First-principles data

Fe5Mn3 (No. 139) by MACE-MPA-0 (machine-learned potential) => G_VRH 83.77 GPa, isotropic Young's modulus in the Voigt–Reuss–Hill (VRH) scheme 199.3 GPa, elastic stiffness constant C11 265.3 GPa, elastic stiffness constant C12 -23.19 GPa, elastic stiffness constant C13 83.71 GPa, elastic stiffness constant C33 144.8 GPa
demicheleite-(I) (bismuth sulfoiodide) by rev-vdW-DF2 (remark: doubtful) => reciprocal of the direction-averaged inverse hole effective mass 0.681 m0
ordered GeS1.5Te0.5, freestanding sheet, +1.6% equibiaxial in-plane strain by DFT-r2SCAN => density of states within about 0.2 eV of the Fermi energy 0.200 states/eV per atom, mean in-plane 2D stress (positive = tensile) 1.647 N/m
yttrium iodide (YI3), freestanding sheet by HISS => theoretical energy band gap 3.23 eV
strontium orthostannate (Sr2SnO4) (No. 14) by PBE0 => theoretical energy band gap 4.81 eV [experiment: Sr2SnO4 (Cmce): optical gap 4.6 eV (roughly, at an unstated temperature, by optical absorption)]
NbSn (No. 139) by PBEsol+DMFT => theoretical energy band gap 0.00 eV
carbon dioxide (CO2) (No. 136), P = 2 GPa by HSE06+D3 (remark: doubtful: two programs disagree under rVV10) => volume change -14.93 %
Ti2W2SSe7 (No. 156) by DFT (LDA) => density of states within about 0.4 eV of the Fermi energy 0.304 states/eV per atom
MnCo3Al2 (P-3m1) by DFT-PBEsol => a-axis lattice constant 3.981 Å, c lattice constant 9.770 Å, mass per unit volume 7.076 g/cc, ⟨d_NN⟩ 2.430 Å, shortest bond length from Co to its first coordination sphere 2.416 Å, distance from cobalt to the furthest atom in its first coordination sphere 2.476 Å
In6N2P3As (No. 8) by DFT-r2SCAN => a-axis lattice constant 6.870 Å, b 11.95 Å, c lattice constant 6.887 Å, mass per unit volume 5.494 g/cc, ⟨d_NN⟩ 2.337 Å, cell angle beta (conventional cell) 109.0 deg
AuIn2 (No. 62) by DFT-r2SCAN => a-axis lattice constant 7.522 Å, b 4.174 Å, c lattice constant 8.617 Å, mass per unit volume 10.47 g/cc, ⟨d_NN⟩ 2.823 Å, shortest bond length from Au to its first coordination sphere 2.750 Å [experiment: AuIn2 (Fm-3m): density 10.3 g/cm³]
TiNb3CN3 (No. 156), uniaxial strain ε = -1.2% along [11-20] by DFT-PBEsol => volume per atom 10.5 Å^3/atom
AuNiS2 (P2/c) by DFT-HSE06 => density of states within about 0.2 eV of the Fermi energy 0.501 states/eV per atom
NbRh5 (Cmmm), -2.4% biaxial strain in the (010) plane by WC => density of states within about 0.2 eV of the Fermi energy 0.851 states/eV per atom
Rb2PuCl6 (No. 164) by DFT-HSE06 => theoretical energy band gap 2.87 eV
Fe4GaAl5 (P4/mmm), spins alternating (100) planes by DFT-PBEsol => mass per unit volume 5.806 g/cc, ⟨d_NN⟩ 2.469 Å
C10H10Br2CdN6O2 (P-1), on the lattice of C10H10Cl2CdN6O2 by GW (G0W0@r²SCAN) => theoretical min. direct gap 4.654 eV
MoSbF6 (No. 148), lattice fixed to that of MoBiF6 by PBEsol+DMFT => largest long-lived d-shell local moment in the paramagnetic state 2.882 μB, maximum short-time (τ = 0) d-shell moment 2.973 μB
CsRbCa2Sb2 (No. 99), lattice fixed to that of CsRbCa2Bi2 by DFT-HSE06 => theoretical energy band gap 1.94 eV
Ti3InO (No. 63), P = 6 GPa by DFT-r2SCAN => volume per atom 14.4 Å^3/atom
SnSi3O8 (Immm), -2.25% uniaxial strain along [100] by rigid-ion Morse (force field) => E_strained − E_unstrained 6.229 meV per atom, uniaxial stress (tension positive) -9.856 GPa
PtNb2S6 (No. 2), C2/m-type ordering by r²SCAN+D3(BJ) => a-axis lattice constant 3.437 Å, b 6.611 Å, c lattice constant 8.277 Å, mass per unit volume 5.432 g/cc, ⟨d_NN⟩ 2.414 Å
Pb3Si4C2Ge5 (R3m), on the lattice of Sn3Si4C2Ge5 by TASK => theoretical energy band gap 0.00 eV
Ru3Ir (No. 71), lattice fixed to that of Fe3Ir by DFT-r2SCAN => density of states within about 0.2 eV of the Fermi energy 1.551 states/eV per atom, mean Fermi velocity ⟨v_F⟩ 3.564 10⁵ m/s